Simulation summary

We ran r2SCAN+rVV10 on Y<sub>2</sub>Pt<sub>6</sub>B [Fm-3m] and found that its formation enthalpy is -1.0 eV/atom.
We ran AM05 on M'-LuTaO<sub>4</sub> (remark: doubtful: it includes the strain energy of another functional's geometry) and found that its formation enthalpy is -3.4 eV/atom.
When YWN<sub>3</sub> [Ama2] is calculated with r2SCAN+rVV10 (remark: doubtful: it includes the strain energy of another functional's geometry), the formation enthalpy is -1.2 eV/atom.
We ran DFT (PBEsol) on Zn<sub>2</sub>InN [P6<sub>3</sub>/mmc] and found that its formation enthalpy is 0.2 eV/atom.
We ran r2SCAN meta-GGA on ZnAl<sub>2</sub>GeN<sub>4</sub> [I-42m] and found that its formation enthalpy is -1.0 eV/atom.
When Ti<sub>2</sub>Cu [P2<sub>1</sub>/m] is calculated with DFT (PBEsol), the formation enthalpy is -0.1 eV/atom. Measurements on Ti2Cu (I4/mmm) find a formation enthalpy of -24.6 kJ/mol, or -0.08499 eV/atom (calorimetry).
We ran r2SCAN meta-GGA on BaHgO<sub>2</sub> [P6<sub>3</sub>/mmc] and found that its formation enthalpy is -1.8 eV/atom.
We ran r2SCAN+SOC on Hg2Zn2STe2Se [Pm] and found that its formation enthalpy is -0.4 eV/atom.
When YNiNS [R-3m] is calculated with rVV10, the formation enthalpy is -0.8 eV/atom.
We ran r2SCAN+D3(BJ) on AlTe [P6<sub>3</sub>/mmc] and found that its formation enthalpy is -0.2 eV/atom.
We ran PET-OMAD-S (machine-learned potential) on Ba<sub>2</sub>Rh<sub>4</sub>Ge<sub>2</sub>AsP [Amm2] and found that its formation enthalpy is -0.9 eV/atom.
We ran PBEsol+D3(BJ) on Ga4SeS3 [Cm] and found that its formation enthalpy is -0.7 eV/atom.
We ran DFT (PBEsol) on Fe<sub>6</sub>Ga<sub>3</sub>Al<sub>2</sub>V [Immm] and found that its formation enthalpy is -0.3 eV/atom.
We ran PET-MAD-S 1.6 (machine-learned potential) on Mg<sub>4</sub>ScAg [P4/mmm] and found that its formation enthalpy is -0.1 eV/atom.
We ran r2SCAN+SOC on Hg<sub>4</sub>S<sub>2</sub>SeTe [C2/m] (remark: doubtful: it includes the strain energy of another functional's geometry) and found that its formation enthalpy is -0.1 eV/atom.
We ran DFT-LDA on HgZn<sub>4</sub>S<sub>5</sub> [I-4] (remark: doubtful: it includes the strain energy of another functional's geometry) and found that its formation enthalpy is -0.8 eV/atom.
When FeMn<sub>4</sub>Ni<sub>4</sub> [I4/mmm] is calculated with BLYP (remark: not the ground state; doubtful: it includes the strain energy of another functional's geometry), the formation enthalpy is 0.1 eV/atom.
We ran BLYP+D3(BJ) on Hg<sub>2</sub>Zn<sub>3</sub>S<sub>4</sub>Se [R3m] (remark: doubtful: it includes the strain energy of another functional's geometry) and found that its formation enthalpy is -0.7 eV/atom.
We ran HSE06 hybrid DFT on TiIrRhCu [F-43m] and found that its formation enthalpy is -0.6 eV/atom.
We ran DFT (PBEsol) on CuMn<sub>2</sub>InS<sub>4</sub> [I-42m] and found that its formation enthalpy is -0.5 eV/atom.
We ran SCAN+rVV10 on Hg<sub>2</sub>SnGeSb<sub>4</sub> [I-4] and found that its formation enthalpy is 0.0 eV/atom.
When CuInAl2Ga2O8 [Imm2] is calculated with HSE06 hybrid DFT (remark: doubtful: it includes the strain energy of another functional's geometry), the formation enthalpy is -2.1 eV/atom.
When LiSiNO [R3m] is calculated with SevenNet-l3i5 (machine-learned potential), the formation enthalpy is -1.8 eV/atom.
When Ru<sub>2</sub>TiAl<sub>3</sub> [Amm2] is calculated with DFT (PBEsol) (remark: doubtful: it relaxed to a cell whose proportions differ from the given one's by over 8%), the formation enthalpy is -0.6 eV/atom.